{"formula": "CGeSi₂", "sg": "R3m, No. 160", "case": "uniaxially strained by +3% along [0001]", "xc": "GGA-PBE", "remark": "doubtful", "mean Fermi velocity [10⁵ m/s]": 7.707}
{"formula": "3R-molybdenum disulphide", "sg": "R3m, No. 160", "xc": "r2SCAN meta-GGA", "computed band gap [eV]": 0.85}
{"formula": "MoNb", "sg": "Cmmm, No. 65", "xc": "r²SCAN+SOC", "volume [Å³ per atom]": 16.7}
{"formula": "Cs2Au4CdS4", "sg": "Ibam", "xc": "PET-MAD-S 1.6 (machine-learned potential)", "lowest optical phonon at the zone centre (negative if imaginary) [cm⁻¹]": 16.64}
{"formula": "Cu₄Ni₃", "sg": "C2/m, No. 12", "case": "+1.5% axial strain along [010] at fixed cross-section", "xc": "GGA-PBEsol", "mean distance to the nearest neighbour [Å]": 2.467, "shortest distance from Ni to its first shell of neighbours [Å]": 2.449, "longest distance from Ni to its first shell of neighbours [Å]": 2.525}
{"formula": "Fe5B2Si", "sg": "I4/mcm", "case": "-1.6% biaxial strain in the (001) plane", "xc": "GGA-PBE", "volume [Å³ per atom]": 9.6}
{"formula": "LaCuOS (lanthanum copper oxysulfide)", "sg": "P4/nmm, No. 129", "xc": "GGA-PBE", "static dielectric constant": 24.9}
{"formula": "H₄Li₄Rh", "sg": "I4/m, No. 87", "xc": "optB88-vdW", "density of states within about 0.2 eV of the Fermi level [states/eV per atom]": 0.137}
{"formula": "InN₃Sc₂", "sg": "P3̄m1, No. 164", "case": "-2% isotropic strain within the (101̄0) plane", "xc": "GGA-PBEsol", "static dielectric constant": 41.3}
{"formula": "Fe₃Y", "sg": "R3̄m, No. 166", "case": "uniaxially strained by +0.75% along [0001]", "xc": "GGA-PBEsol", "computed band gap [eV]": 0.00}
{"formula": "Ta2TiVC4", "sg": "Pmmm", "case": "+1.6% biaxial strain in the (010) plane", "xc": "rVV10", "density of states within about 0.2 eV of the Fermi level [states/eV per atom]": 0.390}
{"formula": "ordered Hf₀.₂₅Zr₀.₇₅O₂", "sg": "Immm, No. 71", "xc": "GGA-PBE", "bulk modulus [GPa]": 199}
{"formula": "Cd₃GeIn₂O₈", "sg": "Cm, No. 8", "case": "+2.25% isotropic strain within the (001) plane", "xc": "GGA-PBE", "computed smallest direct gap [eV]": 0.392}
{"formula": "HfSSe", "sg": "P2/m, No. 10", "xc": "GGA-PBEsol", "remark": "doubtful: it includes the strain energy of another functional's geometry", "formation energy [eV per atom]": -1.47}
{"formula": "WS2", "case": "sheet", "xc": "PBE0@PBE", "computed smallest direct gap [eV]": 2.971}
{"formula": "CoAgAl2", "sg": "P4/mmm", "case": "on the lattice of CoCuAl2", "xc": "GGA-PBEsol", "remark": "doubtful", "largest spin moment on one atom [μB]": 0.450}
{"formula": "α-gallium nitride", "case": "+3% isotropic strain within the (112̄0) plane", "xc": "GGA-PBE", "lowest optical phonon at the zone centre (negative if imaginary) [cm⁻¹]": 134.5}
{"formula": "AuLi₇O₄", "sg": "R3̄m, No. 166", "case": "under 8 GPa pressure", "xc": "GGA-PBE", "change in volume [%]": -11.38}
{"formula": "CHfN₅Nb₅", "sg": "P3m1, No. 156", "case": "under 8 GPa pressure", "xc": "WC", "density of states within about 0.4 eV of the Fermi level [states/eV per atom]": 0.399}
{"formula": "EuSiSb2", "sg": "P3m1", "xc": "GGA-PBEsol", "volume [Å³ per atom]": 31.0}
{"formula": "Ge₂O₆Sn", "sg": "C2, No. 5", "case": "-2% isotropic strain within the (010) plane", "xc": "TPSS", "computed band gap [eV]": 2.63}
{"formula": "C₃FeMn₃", "sg": "Cmcm, No. 63", "xc": "GGA-PBE", "largest spin moment on one atom [μB]": 2.350}
{"formula": "BiMg", "sg": "P6̄m2, No. 187", "case": "-1% isotropic strain within the (0001) plane", "xc": "r2SCAN meta-GGA", "remark": "doubtful: it relaxed to a cell whose proportions differ from the given one's by over 8%; without LO-TO splitting", "highest zone-center phonon frequency [cm⁻¹]": 193}
{"formula": "CdMgO₄Sn₂", "sg": "Pm, No. 6", "xc": "r2SCAN meta-GGA", "mean electron effective mass [electron masses]": 0.44}
{"formula": "ZrS₂ (zirconium disulfide)", "sg": "P6₃/mmc, No. 194", "xc": "DFT-LDA", "remark": "doubtful: it includes the strain energy of another functional's geometry", "energy relative to the Fm-3m structure [meV/atom]": -43.86}
{"formula": "Ge₂SbScTe₅", "sg": "P3m1, No. 156", "case": "-1.5% isotropic strain within the (0001) plane", "xc": "rev-vdW-DF2", "hole mass (harmonic mean over directions) [m_e]": 0.135, "energy relative to the unstrained cell [meV/atom]": 3.565, "mean in-plane stress, positive in tension [GPa]": -1.302}
{"formula": "LaPb₃", "sg": "Pm3̄m, No. 221", "xc": "rev-vdW-DF2", "remark": "doubtful", "density of states within about 0.2 eV of the Fermi level [states/eV per atom]": 0.646, "mean Fermi velocity [10⁵ m/s]": 5.418}
{"formula": "In₃N₄Tl", "sg": "P3m1, No. 156", "xc": "SevenNet-0 (machine-learned potential)", "shear modulus (Hill average) [GPa]": 42.10, "Young's modulus (Hill average) [GPa]": 111.5, "elastic constant C11 [GPa]": 168.9, "elastic constant C12 [GPa]": 85.30, "elastic constant C13 [GPa]": 68.43, "elastic constant C33 [GPa]": 172.8}
{"formula": "ordered W₀.₅Mo₀.₅S₂", "case": "freestanding sheet, uniaxially strained by +1.5% along a shortest lattice vector, transverse dimensions unchanged", "xc": "GGA-PBE", "mean distance to the nearest neighbour [Å]": 2.414, "height between the outermost atoms [Å]": 3.117, "shortest distance from Mo to its first shell of neighbours [Å]": 2.419, "longest distance from Mo to its first shell of neighbours [Å]": 2.424}
{"formula": "Ag₂PdSn", "sg": "Pmm2, No. 25", "xc": "MACE-MPA-0 (machine-learned potential)", "volume [Å³ per atom]": 18.2}
{"formula": "Hf4ZrTa5Si6", "sg": "P3", "xc": "GGA-PBEsol", "volume [Å³ per atom]": 17.0}
{"formula": "α-silicon nitride", "sg": "P31c, No. 159", "case": "-0.5% isotropic strain within the (101̄0) plane", "xc": "GGA-PBEsol", "computed smallest direct gap [eV]": 4.558, "expt.": "unstrained Si3N4 (P31c): optical gap 5.6 eV (powder, diffuse reflectance edge)"}